Calculated properties

According to LAK, Rb2MoOCl5 [I4mm, No. 107] (keeping the K2MoOCl5 lattice) has a largest local magnetic moment (spin contribution) of 0.901 μ_B.

At the optB88-vdW level, Mg4ZnGa [P4/mmm] (+3% uniaxial strain along [100], other dimensions held) shows a calculated band-gap energy of 0.00 eV.

According to r2SCAN+D3(BJ), C14H10Cl4FeO2S7 [P-1, No. 2] (under an applied pressure of 4 GPa) has a volume per atom of 11.8 Å^3/atom. Experimentally, C14H10Cl4FeO2S7 (P-1) at ambient pressure has a volume of 14.71 Å³/atom (296 K, diffraction).

At the HSE06+D3(BJ) level, Zr5S4Se6 [P3m1, No. 156] (remark: doubtful: it includes the strain energy of another functional's geometry) shows a heat of formation of -1.65 eV/atom.

At the LDA level, blue gold (AuIn2) (under biaxial strain of +1.5% in the (110) plane) shows a DOS within ~0.2 eV of EF of 0.341 states/eV per atom, an average band velocity magnitude at EF of 11.44 10⁵ m/s, a strain energy Es of 2.546 meV per atom and a direction-averaged in-plane stress σip (positive for tension) of 1.481 GPa.

At the r2SCAN level, Zr2TiCo2Si3 [Cmc21, No. 36] (under biaxial strain of +2% in the (001) plane) shows a DOS within ~0.4 eV of EF of 0.749 states/eV per atom, a strain energy Es of 12.70 meV per atom and a direction-averaged in-plane stress σip (positive for tension) of 6.635 GPa.

At the r2SCAN level, PtRu8 [I4/mmm, No. 139] shows an elastic stiffness constant C33 of 521.0 GPa, an elastic stiffness constant C44 of 255.3 GPa, a Poisson's ratio from the Hill-averaged bulk and shear moduli of 0.242, a longitudinal wave speed cL in a polycrystal of 6.639 km/s, a transverse acoustic velocity vT in polycrystalline form of 3.871 km/s and a ΘD (elastic) of 534.0 K.

At the r2SCAN level, Cu2B2SSe3 [P1, No. 1] shows a volume per atom of 16.2 Å^3/atom.